DFT results

PBE gives Ta5Os4Ir4Pt3 [P-42m, #111] a ΔEf of -0.5 eV per atom. r2SCAN gives W4CoOs [I422, #97] a theoretical density of 18.08 g/cc, an energy relative to the most stable decomposition products of 222 meV atom⁻¹, a cohesive energy (E_coh) of 7.24 eV per atom and a N(EF) of 0.80 per eV per atom. r2SCAN predicts that Zr2FeOs3 [P63/mmc, #194] has a net magnetic moment μ of 0.0 μ_B/atom. r2SCAN+D4 gives Ag2Hg3I8 [P-42m, #111] a theoretical density of 5.75 g/cc and an energy relative to the most stable decomposition products of 21 meV atom⁻¹. r2SCAN+rVV10 gives Pb2ZnWO6 [I4mm, #107] a net magnetic moment μ of 0.0 μ_B/atom. r2SCAN+U gives TiOF [Pca21] a cell volume per atom of 10 A^3/atom. PBE predicts that CaPtO3 [Cmcm] has a cell volume per atom of 12 A^3/atom. Experimentally, it has a volume of 11.40 Å³/atom (diffraction). r2SCAN gives LiPd2AlO6 [C2/m, #12] a calculated energy band gap of 2.2 eV. r2SCAN gives FePd5H [P3, #143] a maximum magnetic moment on an individual atom of 3.63 Bohr magnetons, a magnetic polarization J of 0.58 T, an absolute spin polarisation at the Fermi level of 48 % and a FM stabilisation energy against the most favourable competing order of 45.8 meV per magnetic atom. r2SCAN predicts that LiLu5S8 [P-1, #2] has a net magnetic moment μ of 0.0 μ_B/atom. r2SCAN gives NiPtSe2 [P42/m, #84] a cell volume per atom of 18 A^3/atom. PBE gives cubic CsLiMoO4 a ΔEf of -2.2 eV per atom.